r2SCAN+rVV10 gives RbCaTaS4 (P2_1/m, monoclinic) a cohesive energy with spin-orbit coupling of 4.93 eV/atom.
r²SCAN predicts that Ag5InSn2 (I4/mmm, tetragonal) has a states at the Fermi level of 0.31 per eV per atom.
Measurements on CrPSe3 (C2/m) find an ordered moment of 3.2 μB (for Cr, 25 K, neutron powder diffraction). r2SCAN+rVV10 gives CrPSe3 (Pnma, orthorhombic) a site moments (Cr) of 2.90 μB and a site moments (P) of 0.04 μB.
r2SCAN+U+rVV10 predicts that FeICl5 (C2/c, monoclinic) has a volume of 30.1 Å³ per atom.
r2SCAN+rVV10 gives C13H18ClNO2 (P-1) an electrons per atom (filled shells, N 2p) of 4.0, a band centre from the valence band top (filled shells, N 2p) of -6.75 eV, an electrons per atom (filled shells, Cl 3p) of 5.1 and a band centre from the valence band top (filled shells, Cl 3p) of -3.24 eV.
HSE06 predicts that Na2Pb3USe6 (C2/m) has a computed least direct gap of 2.14 eV.
r²SCAN gives YAgS2 (Pnma) an energy above hull of 0.0 meV/atom, a cohesive energy of 4.79 eV/atom and a density of 4.75 g/cm³.
HSE06 predicts that Cs2P (P-1, triclinic) has a sizes of the largest moments within atomic spheres (P) of 0.10 μB.
r²SCAN gives TaRh3Al2 (P4/mmm) a volume of 14.0 Å³ per atom.
r²SCAN predicts that K2CdZn2S4 (C2/m, monoclinic) has a mean Bader charge (K) of 0.83 e, a mean Bader charge (Cd) of 0.97 e, a mean Bader charge (Zn) of 0.92 e and a mean Bader charge (S) of -1.12 e.
r2SCAN+rVV10 predicts that C7H7NO4S (P2_1/c, monoclinic) has a field gradient Vzz (N) of -2.37 ×10²¹ V/m², a field gradient's asymmetry (N) of 0.07, a quadrupole coupling size (N) of 1.17 MHz, a highest NQR line (N) of 0.900 MHz, a field gradient Vzz (S) of -1.73 ×10²¹ V/m² and a field gradient's asymmetry (S) of 0.43.
r2SCAN+U predicts that Bi2MnCrO6 (P1, triclinic) has an energy of formation of -1.76 eV per atom.
r²SCAN predicts that CaCuPuS3 (Cmcm, orthorhombic) has an electron mass (along c) of 2.3 m_e and an electron mass (along a) of 11 m_e.
r²SCAN predicts that YAu2ZnAl (I-4m2) has a volume of 19.4 Å³ per atom.
r²SCAN predicts that YRh2Sn (I4/mmm) has an interband ε2 (0.5 eV) of 13, an interband ε2 (0.75 eV) of 14, an interband ε2 (1 eV) of 17, an interband ε2 (1.25 eV) of 21, an interband ε2 (1.5 eV) of 22 and an interband ε2 (2 eV) of 17.
r2SCAN+rVV10 gives C16H12CuN8 (C2/c) a hole mass (at 8° from the normal to the bc plane) of 7.8 m_e.